{"formula": "ScAlP₂", "sg": "P3m1", "xc": "GGA-PBE", "bulk modulus B0 [GPa]": 69}
{"formula": "LaNaTi2O6", "sg": "P4/mmm", "xc": "MACE-MPA-0 (machine-learned potential)", "bulk modulus B0 [GPa]": 189}
{"formula": "YbMg₂Sb₂", "sg": "P3̄m1", "xc": "PET-OMat-S (machine-learned potential)", "remark": "doubtful: it relaxed to a cell whose proportions differ from the given one's by over 8%", "bulk modulus B0 [GPa]": 51}
{"formula": "MnCo4Ni3", "sg": "P-4m2", "xc": "MEAM (force field)", "bulk modulus B0 [GPa]": 191}
{"formula": "manganese (Mn)", "sg": "Im3̄m", "xc": "GGA-PBEsol", "remark": "not the ground state", "bulk modulus B0 [GPa]": 264, "measured": "Mn (I-43m): bulk modulus 123.56 GPa (298 K)"}
{"formula": "Nb₇CrN₈", "sg": "P3̄m1", "xc": "SevenNet-l3i5 (machine-learned potential)", "bulk modulus B0 [GPa]": 263}
{"formula": "Li₂AgIn", "sg": "F4̄3m", "xc": "r²SCAN", "bulk modulus B0 [GPa]": 49}
{"formula": "Co₃Au₃Al₂", "sg": "Fmmm", "xc": "MACE-MPA-0 (machine-learned potential)", "bulk modulus B0 [GPa]": 150}
{"formula": "LaGd₃O₆", "sg": "P3m1", "xc": "MACE-MPA-0 (machine-learned potential)", "bulk modulus B0 [GPa]": 127}
{"formula": "ZrSiN₂O", "sg": "Cm", "xc": "MACE-MPA-0 (machine-learned potential)", "bulk modulus B0 [GPa]": 87}
{"formula": "Mo", "sg": "Im-3m", "xc": "r²SCAN", "bulk modulus B0 [GPa]": 275, "measured": "bulk modulus 272 GPa (body-centred cubic, XRD in diamond-anvil cell)"}
{"formula": "CoPtIr₂Si₄", "sg": "Pm", "xc": "PET-OMat-S (machine-learned potential)", "bulk modulus B0 [GPa]": 195}